Hf1 N3 Nb1 Zr1 in P3m1 by optB88-vdW → calculated E_gap 0.00 eV
Ag2 Hf1 Zr1 in P4mm by DFT-PBEsol → mean ρ0 × λ over crystal directions 13.04 10⁻¹⁶ Ω m², ρ0λ within the basal plane 11.84 10⁻¹⁶ Ω m², (ρλ)_c 16.37 10⁻¹⁶ Ω m², VRH Poisson's ratio 0.307, longitudinal wave velocity of the polycrystalline aggregate 4.377 km/s, isotropic aggregate VS 2.308 km/s
Ge4 Hf1 Ni4 Ti2 Zr1 in Pm, shear strain of +3.38% between the [010] and [001] directions by DFT-PBEsol (remark: without LO-TO splitting) → maximum zone-center phonon frequency (no LO-TO splitting) 295 cm^-1
Co2 Cr1 Ga1 in I4/mmm by SevenNet-0 (machine-learned potential) → mean atomic volume 11.8 Å3/atom [measured: Co2 Cr1 Ga1 (Fm-3m): volume = 12.23 Å³/atom (diffraction)]
Al1 Cu1 Nb4 in I422 by DFT-r2SCAN → unit-cell parameter a 6.285 Å, c lattice constant 5.073 Å, calculated density 7.660 g/cm3, avg. NN distance rNN 2.643 Å, mean bond length at the Al site for 10-fold coordination 2.664 Å
ScCu5 in P6/mmm by DFT-r2SCAN → unit-cell parameter a 4.843 Å, c lattice constant 4.039 Å, calculated density 7.341 g/cm3, avg. NN distance rNN 2.495 Å
Au3Al in P4/mmm by DFT-PBEsol → N(E) within ~0.2 eV of EF 0.332 states/eV per atom, isotropically averaged Drude plasma energy 7.990 eV, ħω_p,ab 8.010 eV, ħω_p,c 7.949 eV, mean ρ0 × λ over crystal directions 8.786 10⁻¹⁶ Ω m², ρ0λ within the basal plane 8.704 10⁻¹⁶ Ω m²
Pb1 Se1 Sn1 Te1 in P6_3mc by BEEF-vdW → calculated min. direct gap 0.843 eV